Computed values

Within HSE06, MgCd3Hg2S6 [P3m1] (+0.8% [11-20] uniaxial strain) is found to have a volume of 25.3 Å³ per atom.

BeCuGaSe3 [Cm] was studied in PBEsol, where its bulk modulus K equals 73 GPa.

BS [P-3m1] (at the lattice parameters of BSe) was studied in rVV10, where its lowest optical phonon frequency at Γ (imaginary shown as negative) equals 195.8 cm-1.

RbMgH2F [P4/mmm] (+0.75% [110] uniaxial strain) was studied in PBEsol, where its volume equals 13.5 Å³ per atom.

Within PBE0, MgHgZn2Te4 [P3m1] is found to have a theoretical band gap of 1.96 eV.

Within HSE06, MoAs2 [P-6m2] is found to have a volume of 18.5 Å³ per atom. In the lab, MoAs2 (C2) shows a volume of 16.77 Å³/atom (diffraction).

GdVO4 [P4/nbm] (-3% uniaxial strain along [110], other dimensions held) was studied in HISS (remark: without LO-TO splitting), where its ω_max(Γ) equals 895 cm-1. In the lab, unstrained GdVO4 (I41/a) shows a highest zone-centre phonon of 830 cm⁻¹ (Raman).

Al2B3P4As [R3m] was studied in PET-OMAD-S (machine-learned potential), where its volume equals 15.3 Å³ per atom.